Calculations on Cu1 Li1 Mg1 Zn1 (No. 216) with PET-MAD-S 1.6 (machine-learned potential) (remark: without LO-TO splitting) yield a highest Γ-point phonon frequency of 361 cm^-1.

With HSE06, we obtain for CoSn$_{2}$ (cobalt distannide) (No. 225) (-1% equibiaxial strain in (001)) a DOS near E$_{F}$ (about ±0.2 eV) of 0.394 states/eV per atom, a ⟨v$_{F}$⟩ of 8.129 10⁵ m/s, a ΔE vs. the undeformed cell of 2.204 meV per atom and an average in-plane stress (tensile positive) of -1.955 GPa.

Calculations on F6 Pb1 Zn1 (No. 148) (uniaxial strain ε = +1% along [1$\bar{1}$00]) with PBE0+SOC yield a mean atomic volume of 15 A^3/atom. Experimentally, unstrained F6 Pb1 Zn1 (R-3) has a volume of 13.86 Å³/atom (diffraction).

With LAK, we obtain for Co1 Ga1 Pd1 Sc1 (No. 216) (remark: not the ground state) a ΔE$_{f}$ of -0.6 eV/atom.

With r2SCAN+SOC, we obtain for Ag5 Cu1 (No. 164) a DOS near E$_{F}$ (about ±0.2 eV) of 0.260 states/eV per atom.

With r2SCAN+D3(BJ), we obtain for In1 N4 Sc1 Y2 (No. 123) (remark: doubtful) a direction-averaged hole mass m$_{h}$ (harmonic mean) of 0.563 m₀.

With r2SCAN, we obtain for Al1 Ga1 P2 (No. 156) (uniaxial strain ε = +1% along [11$\bar{2}$0]) a mean atomic volume of 20 A^3/atom.

Calculations on Al1 Co1 Ni1 Rh1 (No. 47) with PET-OMat-S (machine-learned potential) (remark: doubtful: the cell and its end members may not have kept one structure) yield a ΔH$_{mix}$ relative to AlCo$_{2}$Ni (P4/mmm) and AlRh$_{2}$Ni (P4/mmm) of 32.58 meV per atom.

Calculations on I4 Mg1 Rb2 (No. 139) with PET-MAD-S 1.6 (machine-learned potential) yield a shear modulus (VRH average) of 6.81 GPa, a VRH Young's modulus of 17.41 GPa, a C$_{11}$ of 25.05 GPa, a C$_{12}$ of 5.15 GPa, a C$_{13}$ of 8.33 GPa and a C$_{33}$ of 24.44 GPa.

With HSE06, we obtain for P4 Si3 (No. 176) a mean atomic volume of 21 A^3/atom.

With PBEsol, we obtain for Ge4 Ni2 Ti1 Zr1 (No. 99) (P = 20 GPa) (remark: without LO-TO splitting) a highest Γ-point phonon frequency of 330 cm^-1.

Calculations on N3 Ti2 Zr2 (No. 12) with r2SCAN yield a mean atomic volume of 12 A^3/atom.